First-principles data

PBE gives SrPbTi<sub>2</sub>O<sub>6</sub> in #123 a volume of 12 Å³ per atom.

PBE+U gives Cu3AgSO in R3m (remark: doubtful: it relaxed to a cell whose proportions differ from the given one's by over 8%) a harmonic mean of the directional hole effective masses of 0.504 m0 and a formation energy referenced to the P-43m phases of Ag<sub>4</sub>SO and Cu<sub>4</sub>SO of -11.13 meV/atom.

SevenNet-l3i5+D3(BJ) (machine-learned potential) predicts that a free-standing 2D crystal of In<sub>2</sub>SeS in #160 (1 layer) has a cleaving energy of 0.3 J/m^2.

r2SCAN predicts that a neutral Pd vacancy (next to 2 Pd, 2 Pt and 6 Si) in IrPtPd2Si4 in Pm (32-atom cell) has a mean radial displacement of the defect's first coordination shell (positive outward) of -0.072 Å and a largest displacement of a host atom of 0.195 Å.

optB88-vdW gives a neutral N vacancy (next to 3 In and 3 Y) in YSc2InN4 in R3m (32-atom cell, from the pure elements) (remark: doubtful: it includes the strain energy of another functional's geometry) a formation energy E<sub>f</sub> of 2.8 eV.

r2SCAN+D3(BJ)-ATM predicts that a neutral hafnium vacancy (VHf) (site 1 of 2) in Hf<sub>2</sub>ZrTiO<sub>8</sub> in #6 (24-atom cell) has a theoretical largest E<sub>g</sub> near the Fermi energy of 2.029 eV and a theoretical HOMO-LUMO gap of 0.000 eV.

As measured, Pt (Fm-3m) has a volume of 15.09 Å³/atom (diffraction). r2SCAN+D3(BJ) gives platinum a volume of 15 Å³ per atom.

HSE06@PBE gives a free-standing 2D crystal of InGaSeTe in #160 (2 layers) (remark: doubtful) an electron affinity of 4.2 eV.